Computed values

## InGa2N3 [I-4m2], under uniaxial strain of +3% in the [001] direction, other dimensions fixed
SCAN+rVV10 results
calculated band gap: 0.77 eV

## Y2Zr2PbSb [Imma]
optB88-vdW results
density of states within about 0.4 eV of the Fermi energy: 0.842 states/eV per atom

## Nb2SnSe6 [P-3m1]
HSE06+D3(BJ) results
remark: without LO-TO splitting
ω_max(Γ): 315 cm⁻¹

## Ag3Pd [Pm-3m]
rev-vdW-DF2 results
ΔH_f: -0.06 eV atom⁻¹

## TiNbSi [I4mm]
MACE-MPA-0 (machine-learned potential) results
bulk modulus B_0: 150 GPa

## MgTi2C [R3m]
r2SCAN results
ρ(300 K): 22.6 μΩ·cm

## Fr2Ag3I2Br3 [C2/m]
HSE06 results
calculated direct gap E_g,dir: 3.453 eV

## BaSrGa2Ge2 [P4mm]
HISS results
average volume per atom: 27.4 Å³/atom

## ordered Cd0.75Hg0.25TlCl [I-42m]
PBEsol results
density of states within about 0.4 eV of the Fermi energy: 0.099 states/eV per atom

## ordered Sr0.5Ca1.5CdO3 [C2]
r2SCAN results
calculated band gap: 2.59 eV

## Ag3AuSe2 [R-3c]
PBEsol results
average volume per atom: 20.8 Å³/atom
lab value: Ag3AuSe2 (I4132): volume 20.62 Å³/atom (diffraction)

## Ca2LaYZn2 [Pm]
r2SCAN results
calculated density: 4.106 g/cm³
avg. NN distance r_NN: 3.113 Å
mean bond length at the La site for 4-fold coordination: 3.124 Å
mean bond length at the Y site for 4-fold coordination: 3.080 Å

## HgTe [P42/mnm], +1.5% biaxial strain in the (001) plane
Stillinger-Weber (force field) results
average volume per atom: 36.9 Å³/atom
lab value: unstrained HgTe (F-43m): volume 34.01 Å³/atom (diffraction)

## Pt2AuZn3 [P4/mmm], external pressure of 3 GPa
HSE06 results
calculated band gap: 0.00 eV

## SrTiPt [P4/nmm], cell parameters taken from SrHfPt
MS0 results
density of states within about 0.2 eV of the Fermi energy: 1.028 states/eV per atom

## Rb2KAt3 [P-3m1]
LDA results
lowest Γ-point phonon frequency excluding acoustic modes (imaginary reported as negative): 36.32 cm⁻¹

## B19 MoRh [Pmma]
HSE06 results
lowest Γ-point phonon frequency excluding acoustic modes (imaginary reported as negative): -83.49 cm⁻¹

## ordered ZrRhAs0.75P0.25 [P-43m]
HSE06 results
remark: doubtful: it includes the strain energy of another functional's geometry
energy relative to the composition-weighted average of ZrRhAs and ZrRhP in their F-43m forms: 3.612 meV/atom

## ordered In0.5Al0.5S0.5Te0.25Se0.25 [Pm]
PBEsol results
average volume per atom: 23.9 Å³/atom

## GaAl2N2P [Cm], +2.4% biaxial strain in the (100) plane, other dimensions held
HSE06 results
calculated band gap: 1.23 eV

## CaRhNiSn2 [I-4m2]
HSE06 results
calculated band gap: 0.00 eV

## FeNi4Ge3 [P4/mmm]
PET-OMat-S (machine-learned potential) results
ΔH_f: -0.07 eV atom⁻¹

## BaHfN2 [I-42d]
PBEsol results
relative permittivity ε_r (electronic contribution, averaged over directions): 6.542
isotropically averaged refractive index n(λ → ∞): 2.558
n_e − n_o: -0.123

## RuSn4P4 [P1]
rSCAN results
calculated band gap: 0.76 eV